compound; space group; system; theory; result; experiment
LiZnN; F-43m; +1.5% biaxial strain in the (111) plane; PET-OMAD-S+D3(BJ) (machine-learned potential); "lattice thermal conductivity at room temperature, averaged over x, y and z 15.62 W m⁻¹ K⁻¹; basal-plane (⊥ c) lattice thermal conductivity at room temperature 15.54 W m⁻¹ K⁻¹; κL,c(300 K) 15.76 W m⁻¹ K⁻¹; orientation-averaged phonon thermal conductivity at room temperature for isotopically pure material 18.22 W m⁻¹ K⁻¹"; -
cubic boron monophosphide; -; +1% uniaxial strain along [111]; PET-OMAD-S (machine-learned potential); "lattice thermal conductivity at room temperature, averaged over x, y and z 439.3 W m⁻¹ K⁻¹; basal-plane (⊥ c) lattice thermal conductivity at room temperature 439.3 W m⁻¹ K⁻¹; κL,c(300 K) 439.4 W m⁻¹ K⁻¹; orientation-averaged phonon thermal conductivity at room temperature for isotopically pure material 486.3 W m⁻¹ K⁻¹"; "unstrained BP (F-43m): thermal conductivity 540 W/(m K); unstrained BP (cubic, F-43m): thermal conductivity 500 W/(m K) (298 K)"
zinc blende ZnS; -; at 1.5 GPa; PBEsol; "lattice thermal conductivity at room temperature, averaged over x, y and z 43.38 W m⁻¹ K⁻¹; orientation-averaged phonon thermal conductivity at room temperature for isotopically pure material 51.48 W m⁻¹ K⁻¹"; ZnS (cubic, F-43m): thermal conductivity 27 W/(m K) (single crystal, undoped)
ordered Al0.25Ga0.75P; P-43m, No. 215; -; PET-OMat-S (machine-learned potential); "lattice thermal conductivity at room temperature, averaged over x, y and z 49.82 W m⁻¹ K⁻¹; orientation-averaged phonon thermal conductivity at room temperature for isotopically pure material 51.31 W m⁻¹ K⁻¹"; -
half-Heusler TiPtGe; -; -; PET-OMat-S (machine-learned potential); "lattice thermal conductivity at room temperature, averaged over x, y and z 21.45 W m⁻¹ K⁻¹; orientation-averaged phonon thermal conductivity at room temperature for isotopically pure material 22.16 W m⁻¹ K⁻¹"; -
layered lithium niobite; -; -0.75% biaxial strain in the (0001) plane; PET-MAD-S 1.6 (machine-learned potential); "lattice thermal conductivity at room temperature, averaged over x, y and z 15.48 W m⁻¹ K⁻¹; basal-plane (⊥ c) lattice thermal conductivity at room temperature 20.84 W m⁻¹ K⁻¹; κL,c(300 K) 4.753 W m⁻¹ K⁻¹; orientation-averaged phonon thermal conductivity at room temperature for isotopically pure material 15.63 W m⁻¹ K⁻¹"; -
wurtzite CdS; P63mc; -; PET-OMat-S (machine-learned potential); "lattice thermal conductivity at room temperature, averaged over x, y and z 14.58 W m⁻¹ K⁻¹; basal-plane (⊥ c) lattice thermal conductivity at room temperature 14.03 W m⁻¹ K⁻¹; κL,c(300 K) 15.68 W m⁻¹ K⁻¹; orientation-averaged phonon thermal conductivity at room temperature for isotopically pure material 15.26 W m⁻¹ K⁻¹"; thermal conductivity 20 W/(m K) (300 K, approximate), thermal conductivity 14 W/(m K) (greenockite, in the basal plane), thermal conductivity 0.2 W/(cm K) (wurtzite, along c)
dimagnesium silicate; Fd-3m, No. 227; -; PET-OMAD-S+D3(BJ) (machine-learned potential); "lattice thermal conductivity at room temperature, averaged over x, y and z 37.23 W m⁻¹ K⁻¹; orientation-averaged phonon thermal conductivity at room temperature for isotopically pure material 38.34 W m⁻¹ K⁻¹"; Mg2SiO4 (forsterite, Pnma): thermal conductivity 3.3 W/(m K) (ceramic)
wurtzite zinc telluride; -; -1.2% biaxial strain in the (0001) plane; PET-MAD-S 1.6 (machine-learned potential); "lattice thermal conductivity at room temperature, averaged over x, y and z 28.86 W m⁻¹ K⁻¹; basal-plane (⊥ c) lattice thermal conductivity at room temperature 28.69 W m⁻¹ K⁻¹; κL,c(300 K) 29.18 W m⁻¹ K⁻¹; orientation-averaged phonon thermal conductivity at room temperature for isotopically pure material 30.25 W m⁻¹ K⁻¹"; "unstrained ZnTe (F-43m): thermal conductivity 0.18 W/(cm K) (300 K, lattice part), thermal conductivity 18 W/(m K) (300 K); unstrained ZnTe (cubic, F-43m): thermal conductivity 0.18 W/(cm K) (300 K)"
zinc blende gallium monophosphide; F-43m, No. 216; -; PBEsol; "lattice thermal conductivity at room temperature, averaged over x, y and z 102.1 W m⁻¹ K⁻¹; orientation-averaged phonon thermal conductivity at room temperature for isotopically pure material 114.2 W m⁻¹ K⁻¹"; thermal conductivity 100 W/(m K) (300 K)
As1 Na1 Zn1; P4/nmm, No. 129; -2.25% biaxial strain in the (001) plane; PET-MAD-S 1.6+D3(BJ) (machine-learned potential); "lattice thermal conductivity at room temperature, averaged over x, y and z 3.781 W m⁻¹ K⁻¹; basal-plane (⊥ c) lattice thermal conductivity at room temperature 4.573 W m⁻¹ K⁻¹; κL,c(300 K) 2.197 W m⁻¹ K⁻¹; orientation-averaged phonon thermal conductivity at room temperature for isotopically pure material 3.812 W m⁻¹ K⁻¹"; -
zinc blende gallium monoarsenide; F-43m, No. 216; -; PET-OMat-S (machine-learned potential); "lattice thermal conductivity at room temperature, averaged over x, y and z 30.80 W m⁻¹ K⁻¹; orientation-averaged phonon thermal conductivity at room temperature for isotopically pure material 31.41 W m⁻¹ K⁻¹"; thermal conductivity 45 W/(m K) (300 K)